When HgSnN2 (space group I-42d) is calculated with PBEsol+SOC, the volume is 15.8 Å³/atom. When Ba2HFI2 (space group P-4m2) is calculated with LDA, the volume is 26.4 Å³/atom. When V2AlC (space group R-3m) is calculated with HSE, the volume is 11.9 Å³/atom. When Mg3ZnO4 (space group Pm-3m) is calculated with PET-MAD-S 1.6 (machine-learned potential), the volume is 9.4 Å³/atom. We ran rVV10 on 2H-WSe2 (space group P63/mmc) and found that its volume is 21.5 Å³/atom. When it is measured, the volume is 20.26 Å³/atom (diffraction). We ran r²SCAN on Mn2CoGa (space group F-43m) ((001) biaxial strain, ε = +3.6%) and found that its volume is 13.0 Å³/atom. We ran HSE on YHfZr (space group P3m1) and found that its volume is 25.9 Å³/atom. We ran HSE on Ir2Bi2SeS (space group P21) and found that its volume is 20.1 Å³/atom. When GaBP2 (space group R3m) ((10-10) biaxial strain, ε = +1%) is calculated with GGA-PBEsol, the volume is 15.9 Å³/atom. When BaRuP (space group P4/nmm) is calculated with r²SCAN, the volume is 27.4 Å³/atom. When A15 Mo3Sn is calculated with GGA-PBEsol, the volume is 16.2 Å³/atom. When Sr3BPO3 (space group P6_3/mmc) is calculated with r2SCAN+D4, the volume is 18.9 Å³/atom. In experiments on it, the volume is 19.02 Å³/atom (diffraction). When Ti2Pt2GeSn (space group R3m) is calculated with rSCAN, the volume is 18.6 Å³/atom. When BeSiAs2 (space group Pna2_1) is calculated with r²SCAN, the volume is 18.9 Å³/atom. We ran MACE-MPA-0 (machine-learned potential) on CoPt4Cd (space group P4/mmm) and found that its volume is 15.5 Å³/atom. When ScTlSnBr6 (space group P312) (-0.75% axial strain in the [1-100] direction) is calculated with GGA-PBEsol, the volume is 34.8 Å³/atom.